CdBa2B2O6, slab cut parallel to the (100) plane, around 8 Å in thickness / DFT-r2SCAN / ionization potential 4.25 eV
Sn4Ni2Pd (space group R-3m, No. 166) / DFT-r2SCAN / average DOS within approximately ±0.4 eV of the Fermi level 0.349 states/eV per atom
Mo2CaO4 (space group Imma, No. 74), vanadium substituting for Mo, substitution level 1/8 / DFT-PBEsol (remark: doubtful: the cell isn't fully relaxed) / total spin moment per cell 0.056 Bohr magnetons / maximum atom-resolved spin moment 1.641 Bohr magnetons
Pt2SnTiSe8 (space group C2/m, No. 12), neutral Sn self-interstitial (Sn_i), 24-atom host supercell, chemical potentials taken from the elemental phases / rev-vdW-DF2 (remark: doubtful: it includes the strain energy of another functional's geometry) / E_form 0.56 eV
Ga4Al4TeSe7 (space group P3m1), neutral Ga vacancy (site 4 of 4), 48-atom cell / rVV10 / theoretical largest energy gap near the Fermi level 0.374 eV / theoretical E_LUMO − E_HOMO 0.000 eV
Sn2InNi2 (space group Pmmn, No. 59) / DFT-r2SCAN / cell length a 4.401 Å / unit-cell parameter b 4.460 Å / unit-cell parameter c 9.185 Å / D_calc 8.651 g/cm^3 / mean nearest-neighbor separation 2.668 Å / shortest interatomic distance 2.645 Å
Mn4CaGe6(100) surface (space group I-42m, No. 121), film thickness 9.5 Å / DFT-PBEsol / mean nearest-neighbor separation 2.458 Å / height difference between the highest and lowest nuclei in the film 8.720 Å / shortest interatomic distance 2.276 Å
CaSrBa2P2O (space group Immm, No. 71) / DFT-HSE06 / D_calc 4.210 g/cm^3 / mean nearest-neighbor separation 2.744 Å / cell length a 4.687 Å / unit-cell parameter b 4.833 Å / unit-cell parameter c 16.72 Å / average distance between Sr and its 2 nearest neighbours 2.417 Å
Cu8AgSe6 (space group R-3, No. 148), Te substituting for Se (Te_Se), substitution level 1/12 / MACE-MPA-0 (machine-learned potential) (remark: doubtful: the cells may differ in a second way, such as a distortion that only some of them made, so their differences needn't come from the stated change) / substitution energy 0.04 eV
Co6BSnPb (space group F-43m) / MACE-MPA-0 (machine-learned potential) / enthalpy of formation 0.10 eV/atom
La5Ni2Sb (space group Fmmm), Bi substituting for Sb, 1 in 4 / DFT-PBEsol / substitution energy 0.48 eV
MgHgTe2 (space group Pmn21), Ag substituting for Hg, 1 in 8 / PET-OMat-S (machine-learned potential) / substitution energy 0.32 eV
Al2Pt3Ca (space group P6/mmm, No. 191) / SevenNet-0 (machine-learned potential) / bulk modulus B_0 137 GPa
Mo2S3Te (space group P2/m), sheet, 2 layers / r2SCAN+D3(BJ) / ionization potential 4.51 eV
RuLaMg (space group P-62m, No. 189) / MACE-MPA-0 (machine-learned potential) (remark: without LO-TO splitting) / highest Γ-point phonon frequency 280 cm^-1
elpasolite Cs2NaLaCl6 (space group Fm-3m), neutral Cl interstitial, 30-atom cell / DFT-PBEsol (remark: doubtful: the cell's symmetry or starting geometry may have kept it from a lower structure) / maximum atom-resolved spin moment 0.367 Bohr magnetons
AlTaTiN (space group P-6m2, No. 187), neutral Ti on the Ta site (Ti_Ta), 32-atom host supercell, chemical potentials taken from the elemental phases / PET-OMAD-S (machine-learned potential) / E_form -1.10 eV
VPbAsO6 (space group P312, No. 149), neutral interstitial Li atom (Li_i), 27-atom host supercell, chemical potentials taken from the elemental phases / DFT-PBEsol / E_form -2.48 eV
Bi2Cu2O2SSe (space group P4mm, No. 99), 2D sheet, 1L / rVV10 / cleaving energy 1.67 J/m2
Cu9Ag(110) surface (space group P4/mmm, No. 123), film thickness 7.3 Å / vdW-DF2 / average DOS within approximately ±0.2 eV of the Fermi level 0.309 states/eV per atom
MnAu2Ag6 (space group C2/m), (001) surface, 18.1 Å film / EV93 (remark: doubtful) / average DOS within approximately ±0.2 eV of the Fermi level 0.340 states/eV per atom
UGeTe (space group I4/mmm, No. 139) / DFT-PBEsol / average DOS within approximately ±0.4 eV of the Fermi level 2.103 states/eV per atom / spin polarization around the Fermi energy 73.85 % / maximum atom-resolved spin moment 1.664 Bohr magnetons [observed: ordered moment 1.5 μB (for U, 4 K, neutron powder diffraction)]
Sn2ZrS4Se2 (space group C2/m, No. 12), 2D sheet, 2-layer / r2SCAN+rVV10 / CBM depth below vacuum 5.70 eV
Ru3NbTa2GeSi2 (space group Amm2, No. 38) / AM05 / average DOS within approximately ±0.4 eV of the Fermi level 0.658 states/eV per atom